When rhombohedral NbSe2 [R-3m] is calculated with PBE+D3(BJ), the volume is 21 Å³/atom. Measurements on NbSe2 (P-6m2) find a volume of 21.56 Å³/atom (diffraction). When monoclinic Ge3Si3N8 [C2] (+1.6% axial strain in the [001] direction) is calculated with PBEsol, the longest distance from Ge to its first shell of neighbours is 1.868 Å and the mean transverse strain is -0.578 %. We ran GW (G0W0 from PBE) on GaN and found that its theoretical smallest direct gap is 3.124 eV. Measurements on it find a band gap of 3.4 eV (wurtzite, at Γ). We ran r2SCAN on orthorhombic HgBe3S2Se2 [Pmm2] (+2% biaxial strain parallel to (010), zero out-of-plane strain) and found that its hole mass (harmonic mean over directions) is 0.691 m_e, its energy relative to the unstrained cell is 8.337 meV/atom and its mean in-plane stress, positive in tension is 3.580 GPa. When rhombohedral MgZnSe2 [R3m] is calculated with HSE06@PBE, the theoretical smallest direct gap is 2.631 eV. When monoclinic Hf3Zr3CN5 [P2/m] is calculated with PET-MAD-S 1.6 (machine-learned potential), the formation energy is -1.8 eV/atom. We ran SevenNet-0 (machine-learned potential) on orthorhombic BaSbBr [Fmmm] and found that its volume is 39 Å³/atom. When PbGeO2 [Cm] is calculated with mBJ, the theoretical smallest direct gap is 1.902 eV. When tetragonal Zr3GeO8 [I-42m] is calculated with PBE, the lattice constant a is 5.043 Å, the lattice constant c is 10.57 Å, the density is 5.859 g/cm³, the mean distance to the nearest neighbour is 1.959 Å, the shortest distance from Zr to its first shell of neighbours is 2.055 Å and the longest distance from Zr to its first shell of neighbours is 2.239 Å. Experimentally, it has a = 5.005, c = 10.55 Å (neutron diffraction). We ran PBE+U on monoclinic EuHoFeGe2 [C2/m] and found that its formation energy is -0.5 eV/atom. We ran PBE+D3(BJ) on VSnS2Se2 [P3m1] (+0.8% biaxial strain in the (0001) plane) and found that its lattice constant a is 3.583 Å, its lattice constant c is 11.43 Å, its density is 5.120 g/cm³, its mean distance to the nearest neighbour is 2.527 Å, its shortest distance from Se to its first shell of neighbours is 2.565 Å and its longest distance from Se to its first shell of neighbours is 2.657 Å. We ran r2SCAN on monoclinic WMoSi4 [P2] (remark: doubtful: it includes the strain energy of another functional's geometry) and found that its formation energy is -0.3 eV/atom. When monoclinic Sc2AlGa3N6 [Cm] is calculated with AM05, the theoretical smallest direct gap is 1.872 eV. When tetragonal BaSrRu2O6 [P4/mmm] (-2% axial strain in the [110] direction) is calculated with PBE, the density of states within about 0.2 eV of the Fermi level is 0.464 states/eV per atom, the spin polarisation near the Fermi level is -1.74 %, the largest spin moment on one atom is 0.998 μB, the energy relative to the unstrained cell is 3.669 meV/atom and the uniaxial stress, positive in tension is -4.492 GPa. When tetragonal InGaSe2 [I4/mcm] (+0.8% axial strain in the [100] direction) is calculated with LDA, the volume is 24 Å³/atom. We ran PBEsol on tetragonal Ti2N2O [I4/mmm] and found that its elastic Debye temperature is 509.3 K. When hexagonal YCl3 [P63/m] (at 2 gigapascals) is calculated with r2SCAN, the volume is 23 Å³/atom. In the lab, YCl3 (C2/m) at ambient pressure shows a volume of 31.05 Å³/atom (diffraction). We ran PBEsol on kyawthuite (BiSbO4) [C2/c] ((001)-plane biaxial strain: -1%) and found that its lowest optical phonon at the zone centre (negative if imaginary) is 60.89 cm⁻¹, its mean electronic relative permittivity is 5.550 and its long-wavelength refractive index (mean over directions) is 2.356. We ran PBE on cubic NiS [Fm-3m] (+4.5% strain along the [111] axis, no transverse cell relaxation) (remark: doubtful) and found that its density of states within about 0.4 eV of the Fermi level is 0.650 states/eV per atom, its largest spin moment on one atom is 0.540 μB and its energy relative to the unstrained cell is 11.54 meV/atom. Experimentally, unstrained NiS (B8, P63/mmc) has an ordered moment of 1.5 μB (for Ni, 0 K). We ran revPBE on tetragonal CaMnSi [P4/nmm] (+1.5% strain along the [001] axis, no transverse cell relaxation) and found that its density of states within about 0.2 eV of the Fermi level is 0.661 states/eV per atom, its spin polarisation near the Fermi level is -33.31 % and its largest spin moment on one atom is 2.487 μB. Experiment gives unstrained CaMnSi (P4/nmm) an ordered moment of 3.27 μB (powder, for Mn, neutron diffraction). When Pb2GeTe3 [P3m1] is calculated with PBE (remark: doubtful: it includes the strain energy of another functional's geometry), the formation energy is -0.3 eV/atom. We ran MACE-MPA-0 (machine-learned potential) on hexagonal TiMoN2 [P-6m2] (keeping the HfMoN2 lattice) (remark: without LO-TO splitting) and found that its highest zone-center phonon frequency is 365 cm-1. We ran r2SCAN on SrCaHfNbO6 [F-43m] and found that its density of states within about 0.2 eV of the Fermi level is 0.226 states/eV per atom. When rhombohedral Ti8C5 [R-3m] ((11-20)-plane biaxial strain: +1%) is calculated with PET-OMat-S (machine-learned potential), the volume is 13 Å³/atom. When trigonal TaSnSe4 [P-3m1] ((0001)-plane biaxial strain: +1.5%) is calculated with optB88-vdW, the theoretical band gap is 0.0 eV. When hexagonal Ga2NP [P-6m2] (keeping the Al2NP lattice) is calculated with LDA (remark: doubtful), the density of states within about 0.2 eV of the Fermi level is 0.046 states/eV per atom. We ran MACE-MPA-0 (machine-learned potential) on tetragonal MoO2 (-1% axial strain in the [110] direction) and found that its energy relative to the unstrained cell is 1.135 meV/atom and its uniaxial stress, positive in tension is -2.980 GPa. When AuCu3-type YSn3 [Pm-3m] is calculated with PBEsol+SOC (remark: doubtful), the mean Fermi velocity is 6.653 10⁵ m/s. When trigonal WTaS4 [P-3m1] is calculated with RPBE (remark: doubtful), the density of states within about 0.4 eV of the Fermi level is 0.317 states/eV per atom. We ran PBEsol on tetragonal Ag4SbAs [P4mm] and found that its density of states within about 0.2 eV of the Fermi level is 0.422 states/eV per atom. We ran PBEsol on CsCl-type PdMn ((110)-plane biaxial strain: +3%) and found that its density is 9.159 g/cm³, its mean distance to the nearest neighbour is 2.619 Å, its shortest distance from Pd to its first shell of neighbours is 2.619 Å, its longest distance from Pd to its first shell of neighbours is 2.720 Å and its strain normal to the (110) plane is -2.791 %. When rhombohedral PtCu [R-3m] is calculated with PBE, the density of states within about 0.2 eV of the Fermi level is 0.563 states/eV per atom, the mean Fermi velocity is 6.017 10⁵ m/s, the Drude plasma energy (mean over directions) is 6.762 eV, the Drude plasma energy (in the basal plane) is 7.356 eV, the Drude plasma energy (along c) is 5.383 eV and the resistivity times mean free path, ρλ (mean over directions) is 8.244 10⁻¹⁶ Ω m².